* monoclinic Cu2GaAlO4 [No. 12], neutral copper vacancy (VCu), (10-10)-oriented, in-plane biaxial strain of +2.4%, supercell size 32 atoms: r²SCAN+rVV10 total spin moment per cell 1 μB, highest spin moment of any atom 0.189 μB
* cubic W6CoIr [No. 200]: PET-OMat-S (machine-learned potential) G_VRH 113.2 GPa, polycrystalline Young's modulus (Hill) 299.2 GPa, elastic stiffness coefficient c11 523.2 GPa, elastic stiffness coefficient c12 157.8 GPa, elastic stiffness coefficient c44 81.31 GPa, maximum zone-centre vibrational frequency of the computational cell 256.9 cm^-1
* cubic ZnCdIn4S8 [No. 216]: revTPSS (remark: doubtful: it includes the strain energy of another functional's geometry) enthalpy of formation -0.6 eV atom⁻¹
* (11-20) trigonal SrMg2N2 surface [No. 164], 5.5 Å thick film: rSCAN (remark: doubtful: it includes the strain energy of another functional's geometry) E_surf 1.5 J/m2
* orthorhombic tantalum(V) oxide [No. 65]: MACE-MPA-0 (machine-learned potential) volume per atom 14 Å³/atom [measured: Ta2O5 (Pmmm): volume 12.73 Å³/atom (diffraction)]
* BiSbSTe2, sheet: HSE electron affinity 4.4 eV
* monoclinic TiMo2WGe8 [No. 6]: PBE+rVV10L (remark: doubtful: it includes the strain energy of another functional's geometry) formation energy referenced to the Pm phases of TiMo3Ge8 and TiW3Ge8 -0.462 meV/atom
* rhombohedral In2Ga2AlP5 [No. 160]: DFT-LDA effective mass of electrons 0.10 mₑ
* orthorhombic Pb4HfNbTi2O12 [No. 38]: GGA-PBE theoretical energy band gap 0.0 eV
* monoclinic Ga4Al2P3Sb2As [No. 8]: GGA-PBEsol (remark: doubtful: it includes the strain energy of another functional's geometry) enthalpy of formation -0.3 eV atom⁻¹
* (010) orthorhombic TiCoNi2Al2 surface [No. 38], 8.1 Å thick film: r²SCAN+rVV10 (remark: doubtful: it includes the strain energy of another functional's geometry) E_surf 2.2 J/m2
* monoclinic ordered Hf0.5Zr0.5Br4 [No. 3]: PBE0 theoretical energy band gap 4.6 eV
* hexagonal boron nitride [No. 187], sheet, 4L: DFT-LDA theoretical energy band gap 4.2 eV [measured: BN (P-6m2): optical gap 5.83 eV (film, 1 layer, UV-vis absorption)]
* trigonal BaCa2F6 [No. 164]: GGA-PBEsol (remark: doubtful) harmonic average of the effective mass of holes over crystal directions 3.300 mₑ
* cubic Ag2O [Pn-3m]: r²SCAN volume per atom 18 Å³/atom [measured: volume 17.50 Å³/atom (diffraction)]
* tetragonal Y2InN3 [No. 139], cadmium at the indium position (CdIn), site fraction 1/5: MACE-MPA-0 (machine-learned potential) substitution energy E_sub 0.7 eV